Simulation summary

1. CrIr₂ in #12: MACE-MPA-0 (machine-learned potential) formation enthalpy -0.19 eV/atom
2. SnTiTe₄ in #10: DFT-r2SCAN calculated energy gap 0.00 eV
3. Ga5P3As2 in C2: GFN1-xTB (tight binding) average volume per atom 23.0 Å³ per atom
4. Bi₃SbTe₃ in #11, at the lattice parameters of Bi₃SbSe₃: DFT-PBEsol calculated energy gap 0.00 eV
5. cupric chromate in #63, [100] axis strained uniaxially by +0.8%: DFT-PBEsol total magnetic moment per atom 0.17 μB/atom
6. C₆H₄BCl₃N₂Se in #12: HISS calculated energy gap 2.54 eV
7. V₂MoSe₆ in #2: BEEF-vdW electronic DOS in a window of about ±0.4 eV centered on the Fermi energy 0.516 states/eV per atom
8. ε-triiron nitride, ferromagnetic alignment: DFT-r2SCAN (remark: doubtful) average volume per atom 10.3 Å³ per atom [experiment: Fe3N (P6322): volume = 10.58 Å³/atom (diffraction)]
9. CoNiGe₂Si₂ in #160: rMS-RPBEl (remark: doubtful: it includes the strain energy of another functional's geometry) formation enthalpy -0.29 eV/atom
10. MnZrO3 in R3c, +1.5% biaxial strain in the (0001) plane, other dimensions held: rigid-ion Morse (force field) strain energy 6.602 meV atom⁻¹, average in-plane normal stress (+ tensile, − compressive) 5.524 GPa
11. LaAlSe₂ in #8, at a pressure of 1.5 GPa: DFT-r2SCAN median optical transition energy 3.244 eV
12. SnSeS in #127: DFT-HSE06 average volume per atom 24.1 Å³ per atom
13. BaAg₂C₂O₆ in #147, at the lattice parameters of PbAg₂C₂O₆: DFT-HSE06 calculated energy gap 4.20 eV
14. ordered Rb₀.₅K₂.₅As in #156: DFT-r2SCAN average volume per atom 38.1 Å³ per atom
15. MgHf₂C in #160: WC electronic DOS in a window of about ±0.2 eV centered on the Fermi energy 0.623 states/eV per atom, average band velocity magnitude at E_F 3.315 10⁵ m/s
16. MoPt₄ in #139: EAM (force field) G_VRH 51.11 GPa, Hill-averaged Young's modulus 142.9 GPa, elastic tensor component C11 316.3 GPa, elastic tensor component C12 178.2 GPa, elastic tensor component C13 211.2 GPa, elastic tensor component C33 266.3 GPa
17. NaLiCuF₆ in #163: SevenNet-0 (machine-learned potential) formation enthalpy -1.92 eV/atom
18. Ta₅Pd in #12: PET-OMAD-S (machine-learned potential) (remark: without LO-TO splitting) highest-frequency Γ mode without LO–TO splitting 180 cm⁻¹
19. GeSi₄C in #44, [010] axis strained uniaxially by +0.8%: DFT-r2SCAN cell length a 3.630 Å, b 10.98 Å, lattice parameter c 5.121 Å, calculated density 3.205 g cm⁻³, avg. NN distance r_NN 2.076 Å, shortest bond length from Si to its first coordination sphere 1.899 Å
20. lithium niobate-type magnesium titanium trioxide: DFT-PBEsol (remark: without LO-TO splitting) highest-frequency Γ mode without LO–TO splitting 782 cm⁻¹ [experiment: MgTiO3 (R-3): highest zone-centre phonon = 714 cm⁻¹ (powder, 293 K, Raman spectroscopy)]
21. AuPd₄ in #166: DFT-r2SCAN electronic DOS in a window of about ±0.2 eV centered on the Fermi energy 1.672 states/eV per atom, total energy with respect to the I4/mmm structure 12.13 meV atom⁻¹
22. AgAlGeSe4 in I-4: PET-OMAD-S (machine-learned potential) elastic tensor component C44 27.21 GPa, ν_H 0.264, longitudinal wave velocity of the polycrystalline aggregate 3.485 km s⁻¹, polycrystalline shear wave velocity 1.975 km s⁻¹, Debye temperature from elastic constants 225.6 K
23. RbHgCO3F in P-6m2, on the lattice of RbCdCO3F: DFT-r2SCAN avg. NN distance r_NN 1.791 Å, average distance from the Hg site to its 8 nearest neighbors 2.487 Å
24. Ti₄NiAu₃ in #123: DFT-PBEsol electronic DOS in a window of about ±0.2 eV centered on the Fermi energy 1.258 states/eV per atom
25. Zr₄VCrN₆ in #12: DFT-HSE06 total magnetic moment per atom 0.27 μB/atom
26. Mn2Rh3Ge in P-3m1: SevenNet-0 (machine-learned potential) G_VRH 42.65 GPa, Hill-averaged Young's modulus 118.2 GPa, elastic tensor component C11 267.1 GPa, elastic tensor component C12 156.7 GPa, elastic tensor component C13 113.1 GPa, elastic tensor component C33 262.7 GPa
27. InAl5P2As4 in P3m1: DFT-PBEsol calculated lowest direct bandgap 1.135 eV
28. In₃Au₂P₅ in #123: MS1 electronic DOS in a window of about ±0.2 eV centered on the Fermi energy 0.451 states/eV per atom
29. ordered Ge₀.₅Sn₀.₅Se₀.₅Te₀.₅ in #186: vdW-DF effective mass of electrons 0.30 m_0
30. ordered Cs₀.₇₅Rb₀.₂₅SnBi in #8, uniaxially strained by -4.5% along [001], zero transverse strain: DFT-r2SCAN strain energy 10.93 meV atom⁻¹, uniaxial normal stress (compression negative) -1.789 GPa
31. LiGaC in #194: DFT-r2SCAN average volume per atom 12.3 Å³ per atom
32. Sc₄SnTe₃ in #221: DFT-PBEsol bulk modulus 71 GPa